crystal	space group	observed	theory	volume [Å³/atom]
cesium molybdenum nitride CsMoN₂	Pbcm, orthorhombic	-	r2SCAN meta-GGA	20.4
HgZn₂Te₂S	Cmc2₁, orthorhombic	-	r2SCAN+rVV10	26.9
Y-Ni-In compound YNi₄In₆	P-6m2, hexagonal	-	r2SCAN meta-GGA	18.3
Ta-W compound Ta₅W₁₁	Pm, monoclinic	-	r2SCAN+rVV10	16.3
ZrSeS	P3m1, trigonal	-	HSE06+D3	22.6
Fe8AuSe15	P1	-	r2SCAN meta-GGA	19.6
bismuth iron oxide Bi₂Fe₄O₉	Pbam, orthorhombic	volume 13.34 Å³/atom (diffraction)	r2SCAN+U	13.7
strontium zirconium tantalum carbide SrZr₇Ta₈C₁₆	P-1, triclinic	-	r2SCAN meta-GGA	12.2
Sc-Rh-Zn compound ScRhZn	I4mm, tetragonal	-	r2SCAN meta-GGA	15.9
titanium zinc nitride Ti₄Zn₂N	Fd-3m, cubic	-	r2SCAN+rVV10	13.7
barium erbium silver selenide BaErAgSe₃	Cmcm, orthorhombic	-	r2SCAN+rVV10	26.3
manganese zinc nitride Mn₂ZnN	Cmcm, orthorhombic	-	r2SCAN meta-GGA	11.8
AgInSeS	I212121	-	HSEsol	25.4
barium tantalum oxide BaTa₂O₆	P-31m, trigonal	-	r2SCANh	15.6
ZnNiP₂O₇	P2₁/c, monoclinic	-	r2SCAN+U	10.8
yttrium hafnium nitride Y₄HfN₅	Immm, orthorhombic	-	DFT-LDA	13.3